Computed values

NiAs-type MgTe, Cl-for-Te substitution, 1 out of 36 / r2SCAN+rVV10 (remark: doubtful: it includes the strain energy of another functional's geometry) / substitutional energy -0.15 eV
Zr4S2Se5Te in P3m1, No. 156, Sb-for-Te substitution, 1 out of 4 / GFN1-xTB (tight binding) / electronic density of states near the Fermi level (within about 0.4 eV) 0.589 states/eV per atom
Bi3Se3O in P63/m, (0001) surface, 9.0 Å film / GGA-PBEsol / electronic density of states near the Fermi level (within about 0.2 eV) 0.250 states/eV per atom
Sr-Ag-Ga compound Sr2Ag2Ga in C2/c, No. 15, (010) surface plane, 12.1 Å slab / HSE06 hybrid DFT / electronic density of states near the Fermi level (within about 0.2 eV) 0.575 states/eV per atom
W3SeS in Cmcm, No. 63 / rVV10 / ΔEf 0.06 eV per atom
indium gallium aluminum selenide (In4Ga3AlSe8) in P-42m, No. 111, Hg-for-In substitution, 1 out of 8 / r2SCAN meta-GGA / lattice parameter a 8.246 angstrom / length of lattice vector c 6.088 angstrom / avg. dopant–NN distance (6 neighbors) 3.151 angstrom / change in average atomic volume 0.242 %
Mg-Ga compound Mg3Ga13 in Amm2, No. 38, neutral Mg vacancy (next to 10 Ga and 2 Mg), 32-atom host supercell, Mg-rich regime / MS-B86bl (remark: doubtful: it includes the strain energy of another functional's geometry) / energy of formation 0.52 eV
zirconium rhenium selenide (ZrReSe4) in P-1, No. 2, neutral Zr antisite on the Re site, 36-atom cell, μi = μi(pure element) / r2SCAN+D3(BJ) / energy of formation -3.47 eV
Mo2V2S5Te3 in P3m1, No. 156, neutral Te vacancy (site 1 of 3), 36-atom cell, μi = μi(pure element) / HSE06 hybrid DFT (remark: doubtful: it includes the strain energy of another functional's geometry) / energy of formation 1.82 eV
Co4N in Pm-3m, Sn substituting for Co (12-fold site), 1 in 32 / AM05 / electronic density of states near the Fermi level (within about 0.4 eV) 1.235 states/eV per atom / spin polarization near the Fermi level -69.62 % / total magnetic moment per cell 45.79 μ_B / largest local spin magnetic moment μ_spin 1.917 μ_B
lanthanum iridium phosphide (La3Ir4P4) in Immm, No. 71, neutral N in an interstitial position, 33-atom supercell / r2SCAN meta-GGA / largest displacement magnitude among host-lattice atoms 0.252 angstrom
Mn-Fe-Ni compound MnFe3Ni in I4mm, No. 107 / r2SCAN meta-GGA / ΔEf 0.05 eV per atom
Rb2AgAuH6 in I4/mmm, (100) surface, 8.7 Å film / HSE06 hybrid DFT / calculated E_gap 3.51 eV
Fe-Rh-Al compound FeRh2Al3 in P4/mmm, No. 123, (110) surface plane, 4.1 Å slab / HISS / net magnetization 0.40 μ_B/atom
Mn-Co-Pd-Ni compound MnCoPd3Ni3 in P4mm, No. 99, Li-for-Ni substitution (next to 2 Co, 2 Mn, 6 Ni and 2 Pd), 1 out of 12 / r2SCAN meta-GGA (remark: doubtful) / substitutional energy -0.02 eV
barium mercury selenide (BaHgSe2) in Pmc2_1, No. 26, Cd-for-Hg substitution (3-fold site), with 12.5% cadmium / optB88-vdW / calculated largest gap near EF 0.951 eV / calculated electronic gap between occupied and empty levels 0.951 eV; vs observed: undoped BaHgSe2 (Pmc21): band gap = 1.56 eV (optical diffuse reflectance spectroscopy)
Ta-Nb-In compound TaNbIn in I4mm, No. 107, (100) surface plane, 8.7 Å slab / HSE06 hybrid DFT / calculated E_gap 0.00 eV
Sr6As2PAt3 in C2/m, No. 12 / PET-MAD-S 1.6 (machine-learned potential) / ΔEf -1.64 eV per atom
Ru-Co-Ni-Al compound RuCoNi2Al4 in Pmm2, No. 25 / r2SCAN meta-GGA (remark: doubtful: the average over energy may be far from the value at the Fermi level itself, and can even change the other way) / electronic density of states near the Fermi level (within about 0.4 eV) 0.439 states/eV per atom
magnesium gold arsenide (Mg4Au3As) in R-3m, No. 166, Ag-for-Au substitution (14-fold site), 1 out of 12 / r2SCAN+SOC / electronic density of states near the Fermi level (within about 0.4 eV) 0.264 states/eV per atom
Rh-Ni-Al compound Rh2NiAl in Fm-3m, No. 225, (110) surface plane, 6.2 Å slab / HSE06 hybrid DFT / net magnetization 0.51 μ_B/atom
PtSSe in C2/m, No. 12, Bi-for-Se substitution (site 1 of 2), 1 out of 8 / rVV10 (remark: doubtful: it relaxed to a cell whose proportions differ from the given one's by over 8%) / electronic density of states near the Fermi level (within about 0.4 eV) 0.264 states/eV per atom
ZrPdSb in Pnma, neutral Zr-on-Pd antisite, 24-atom cell, from the pure elements / r2SCAN+SOC (remark: doubtful: it includes the strain energy of another functional's geometry) / energy of formation 1.19 eV
Ni2SiO4 in Fd-3m, No. 227, P-for-Ni substitution, 1 out of 8 / DFT-LDA / total magnetic moment per cell 13 μ_B / largest local spin magnetic moment μ_spin 1.543 μ_B